{"compound": "CaAuZn3", "space_group": "I4mm", "method": "PET-OMat-S (machine-learned potential)", "shear modulus (VRH average) [GPa]": 12.53, "E_Hill [GPa]": 35.10, "stiffness matrix element C11 [GPa]": 62.86, "stiffness matrix element C12 [GPa]": 51.18, "stiffness matrix element C13 [GPa]": 58.32, "stiffness matrix element C33 [GPa]": 85.79}
{"compound": "MgZnCuInS4", "space_group": "I-4", "system": "under +6.75% shear between [001] and [110]", "method": "r2SCAN+D4", "remark": "doubtful", "average high-frequency dielectric constant": 6.012, "orientationally averaged refractive index in the long-wavelength limit": 2.452}
{"compound": "HfZrIr4Ga2", "space_group": "Cmmm", "method": "GGA-PBEsol", "formation energy [eV/atom]": -0.78}
{"compound": "TaPd2Ni", "space_group": "P4/mmm", "method": "HSE03", "volume [Å3/atom]": 14.3}
{"compound": "wurtzite InP", "system": "ε_biax = -3% in the (10-10) plane", "method": "GFN1-xTB (tight binding)", "strain energy per atom [meV per atom]": 17.62, "avg. in-plane stress (+ = tension) [GPa]": -3.534}
{"compound": "MoPt4", "space_group": "I4/m", "method": "GGA-PBEsol", "stiffness matrix element C33 [GPa]": 433.3, "stiffness matrix element C44 [GPa]": 162.2, "direction-averaged Drude plasma frequency [eV]": 4.044, "basal-plane Drude plasma energy ħω_p [eV]": 4.042, "c-axis Drude plasma frequency [eV]": 4.049, "direction-averaged ρλ [10⁻¹⁶ Ω m²]": 11.90}
{"compound": "bixbyite Al2O3", "measured": "Al2O3 (R-3c): volume 8.49 Å³/atom (diffraction)", "method": "HSE06 hybrid DFT", "volume [Å3/atom]": 8.7}
{"compound": "Be5Ti", "space_group": "P6/mmm", "method": "HISS", "volume [Å3/atom]": 9.2}
{"compound": "MoW3", "space_group": "P2/m", "system": "on the lattice of TiW3", "method": "HSE06 hybrid DFT", "density of states within about 0.2 eV of the Fermi energy [states/eV per atom]": 0.363, "average electron speed at the Fermi level [10⁵ m/s]": 8.443}
{"compound": "orthorhombic LaTaO4", "system": "ε_biax = -2.4% in the (010) plane", "method": "HSE06 hybrid DFT", "computed lowest direct bandgap [eV]": 5.272}
{"compound": "rhombohedral BiFeO3", "system": "ε_biax = -3% in the (0001) plane, all other strains zero", "measured": "unstrained BiFeO3 (R3c): ordered moment 3.8 μB (for Fe, approximate)", "method": "r2SCAN meta-GGA", "maximum spin magnetic moment on a single atom [μB]": 3.839, "strain energy per atom [meV per atom]": 26.87, "avg. in-plane stress (+ = tension) [GPa]": -12.50}
{"compound": "wurtz-stannite AgCd2GaSe4", "space_group": "Pmn21", "method": "MACE-MPA-0 (machine-learned potential)", "incompressibility [GPa]": 42}